Calculated properties

According to HSE, FeCu2Ga4 (I4/mmm) (-3% biaxial strain in the (100) plane) has a volume of 14 Å³/atom. When AlAs (F-43m) is measured, the volume is 22.67 Å³/atom (diffraction). At the rev-vdW-DF2 level, aluminum arsenide (AlAs) (No. 129) shows a volume of 23 Å³/atom. According to r2SCAN+D3(BJ), ZrSe2Br2 (No. 12) has a volume of 28 Å³/atom. According to HSE, Zr2MoAu (No. 225) (+3% isotropic strain within the (001) plane) has a volume of 19 Å³/atom. According to r2SCAN+D3(BJ), P2S3 (R-3m) has a volume of 18 Å³/atom. According to PET-MAD-S 1.6 (machine-learned potential), TaTiW8 (No. 2) has a volume of 16 Å³/atom. At the r²SCAN level, CsSnSb (No. 156) shows a volume of 42 Å³/atom. At the SevenNet-0 (machine-learned potential) level, NiLi (No. 221) shows a volume of 11 Å³/atom. According to r2SCAN+D4, tetradymite-type Bi2Te2Se (R-3m) has a volume of 33 Å³/atom. According to GGA-PBEsol, RbTlS (No. 160) has a volume of 33 Å³/atom. At the r²SCAN level, Al3Ge (No. 225) shows a volume of 17 Å³/atom. At the BEEF-vdW level, half-Heusler TiPtGe shows a volume of 18 Å³/atom.